beta-copper tetraiodomercurate
functional: GFN1-xTB (tight binding)
CBM effective mass: 0.23 m_e

AlIn2N6Sc3 in P3m1, +0.75% (0001) biaxial strain
functional: GGA-PBEsol
mh* (harmonic average over directions): 0.550 m_e
strain-induced change in total energy: 1.705 meV per atom
average in-plane stress (σxx + σyy)/2 (tensile > 0): 3.448 GPa

willemite-II trisilicon tetranitride, -0.5% (001) biaxial strain
functional: PW91
strain-induced change in total energy: 0.592 meV per atom
average in-plane stress (σxx + σyy)/2 (tensile > 0): -1.839 GPa

CsCl-type caesium iodide
functional: GGA-PBEsol
volume: 45.7 Å3/atom
observed: volume 47.62 Å³/atom (diffraction)

ordered Mg0.25Cd0.75Te in P3m1
functional: MACE-MPA-0 (machine-learned potential)
Hill shear modulus: 11.82 GPa
E_Hill: 31.69 GPa
elastic modulus C11: 49.82 GPa
elastic modulus C12: 28.10 GPa
elastic modulus C13: 20.83 GPa
elastic modulus C33: 59.70 GPa

GaPO4 in C2221, +0.8% uniaxial strain along [010]
functional: DFT-LDA
mh* (harmonic average over directions): 3.379 m_e

CdI2, sheet, +1% biaxial strain in its plane
functional: r²SCAN
mh* (harmonic average over directions): 0.665 m_e
strain-induced change in total energy: 0.892 meV per atom
mean in-plane stress (σxx + σyy)/2 (negative in compression): 0.363 N/m

Ag4F5Li in R-3m
functional: GGA-PBEsol
remark: doubtful
density of electronic states g(E) within roughly 0.2 eV on either side of the Fermi level: 0.066 states/eV per atom

AlFe2Ta in Fm-3m, same cell size and shape as CrFe2Al
functional: GGA-PBEsol
nearest-neighbor distance averaged over all atoms: 2.423 Å
⟨dNN⟩ (Ta site, 8-fold coordination): 2.423 Å

As2Mg4Te in P-6m2
functional: GGA-PBEsol
remark: without LO-TO splitting
highest-frequency Γ mode without LO–TO splitting: 416 cm^-1

BGaN2 in P-6m2
functional: r2SCAN+rVV10
volume: 11.9 Å3/atom

Ni3O4Zn in R-3m, +1% (0001) biaxial strain
functional: rigid-ion Morse (force field)
strain-induced change in total energy: 2.173 meV per atom
average in-plane stress (σxx + σyy)/2 (tensile > 0): 3.740 GPa

N3NbTiV in Imm2, shear strain of +2.25% between the [100] and [001] directions
functional: PET-OMat-S (machine-learned potential)
strain-induced change in total energy: 2.865 meV per atom
shear component of the stress tensor: 4.030 GPa

wurtzite gallium(III) antimonide
functional: HSEsol
remark: doubtful: the result may owe much to the strain of another method's geometry
calculated Eg: 0.38 eV
observed: GaSb (P63mc): band gap 0.84 eV (nanostructure, monochromated valence EELS onset)

delta′-Ti2N in I41/amd
functional: AM05
volume: 12.4 Å3/atom
observed: volume 12.58 Å³/atom (diffraction)

2H-AuAlO2 in P63/mmc, +0.5% biaxial strain in the (0001) plane
functional: GGA-PBEsol
remark: doubtful
mh* (harmonic average over directions): 1.547 m_e